formula  symmetry  case  theory  remark  net spin moment [μ_B/atom]  observed
half-Heusler PdMnSb  F-43m, #216  ferromagnetic (001) planes stacked antiferromagnetically  PBE  -  0.00  PdMnSb (C1b, F-43m): saturation moment per atom = 1.32 μB
TiFe6Ge6  P6/mmm  -  TPSS  -  0.95  -
YNi2F8 (yttrium nickel fluoride)  I-42m, #121  -  PBE+U  -  0.46  -
CuCoFeF6 (copper cobalt iron fluoride)  P321, #150  -  r2SCAN  -  0.27  -
half-Heusler NiMnSb  -  -  revPBE  -  1.33  saturation moment per atom = 1.28 μB (C1b)
Na2Co2Si2O7  Ama2  -  r2SCAN  -  0.00  -
Mn2K2PAs  P4mm, #99  -  PBE  -  0.00  -
Ba2AlVSe6  P4/mmm  -  PBE  -  0.07  -
CrSb (chromium antimonide)  P63/mmc, #194  in the CrAs lattice  PBEsol  -  0.95  -
CoZnCr4O8 (cobalt zinc chromium oxide)  F-43m, #216  -  r2SCAN  -  0.64  -
Ge2MoCrTe6  -  free-standing 2D crystal  HSE06  -  0.60  -
Ir3Fe3AsP2  Pm, #6  -  LDA  -  0.68  -
L12 MnNi3  Pm-3m  -  LDA  -  1.10  saturation moment per atom = 1.1 μB (Cu3Au type, 0 K, ordered state)
L12 GaFe3  -  -  PBE  -  1.72  -
Fe2PtPd intermetallic  P4/mmm, #123  ferromagnetically ordered  r2SCAN  -  1.82  -
Fe3Co4Ni2Si3 (iron cobalt nickel silicide)  P-3m1, #164  +1% biaxial strain parallel to (0001)  PBE  -  1.16  -
β-cesium chromium trichloride  -  -  r2SCAN  not the ground state  0.80  -
ZrNi2Cu5Al5 intermetallic  Imm2, #44  -  PBE  -  0.00  -
D019 Fe3Sn  P63/mmc  +1% biaxial strain in the (0001) plane  r2SCAN  -  1.98  unstrained Fe3Sn (P63/mmc): saturation moment per atom = 1.7 μB (single crystal, 2 K, SQUID magnetometry)
layered lithium nickel oxide  R-3m, #166  under biaxial strain of +1.5% in the (0001) plane, other dimensions fixed  PW91  -  0.25  -
NaCoVF6 (sodium cobalt vanadium fluoride)  P321, #150  -  PBE+U  -  0.11  -
Nb9Fe4Ge (niobium iron germanide)  I4/mcm, #140  -  PBE  -  0.35  -
Ba2FeNbO6  P4/mmm  +2% biaxial strain in the (001) plane, other dimensions held  PBEsol  -  0.41  -
Fe2SSe  C222, #21  -  PBEsol  -  0.00  -